First-principles data

Q: What does MACE-MPA-0 (machine-learned potential) give for ordered ZnSe0.8Te0.2 (I4/mmm) (remark: without LO-TO splitting)?
A: The highest phonon wavenumber at q = 0 (without LO–TO splitting) is 170 cm^-1.

Q: What does MACE-MPA-0 (machine-learned potential) give for RhPd7 (Fm-3m) (remark: without LO-TO splitting)?
A: The highest phonon wavenumber at q = 0 (without LO–TO splitting) is 210 cm^-1.

Q: What does MACE-MPA-0 (machine-learned potential) give for MoPd5 (Cmmm) (remark: without LO-TO splitting)?
A: The highest phonon wavenumber at q = 0 (without LO–TO splitting) is 197 cm^-1.

Task: estimate the r²SCAN result for α-MnSO4 (-3.6% equibiaxial strain in (001)) (remark: without LO-TO splitting).
Answer: highest phonon wavenumber at q = 0 (without LO–TO splitting) 1253 cm^-1

Q: What does optB86b-vdW give for CO2 (Pbcn) (at p = 8 GPa) (remark: without LO-TO splitting)?
A: The highest phonon wavenumber at q = 0 (without LO–TO splitting) is 2396 cm^-1.
In experiments on CO2 (alpha-CO2 (cubic), Pa-3), the highest zone-centre phonon is 2344 cm⁻¹ (film, 65 K, infrared transmission spectroscopy).

Task: estimate the SevenNet-l3i5 (machine-learned potential) result for NiAgGa4 (P4/mmm) (remark: doubtful: it relaxed to a cell whose proportions differ from the given one's by over 8%; without LO-TO splitting).
Answer: highest phonon wavenumber at q = 0 (without LO–TO splitting) 236 cm^-1

Task: estimate the r²SCAN result for YCdAsO (P4/nmm) (remark: without LO-TO splitting).
Answer: highest phonon wavenumber at q = 0 (without LO–TO splitting) 458 cm^-1

Q: What does GFN1-xTB (tight binding) give for VRu8 (I4/mmm) (remark: without LO-TO splitting)?
A: The highest phonon wavenumber at q = 0 (without LO–TO splitting) is 218 cm^-1.

Q: What does PBEsol give for Y3Cu2Au (P4/mmm) (remark: without LO-TO splitting)?
A: The highest phonon wavenumber at q = 0 (without LO–TO splitting) is 165 cm^-1.

Task: estimate the HSE06 result for Co2NiIn (P4/mmm) (remark: without LO-TO splitting).
Answer: highest phonon wavenumber at q = 0 (without LO–TO splitting) 241 cm^-1

Task: estimate the MACE-MPA-0 (machine-learned potential) result for FeCo2In (P4/mmm) (remark: without LO-TO splitting).
Answer: highest phonon wavenumber at q = 0 (without LO–TO splitting) 267 cm^-1

Q: What does PET-OMat-S (machine-learned potential) give for HfZr4Ag (P4/mmm) (remark: without LO-TO splitting)?
A: The highest phonon wavenumber at q = 0 (without LO–TO splitting) is 182 cm^-1.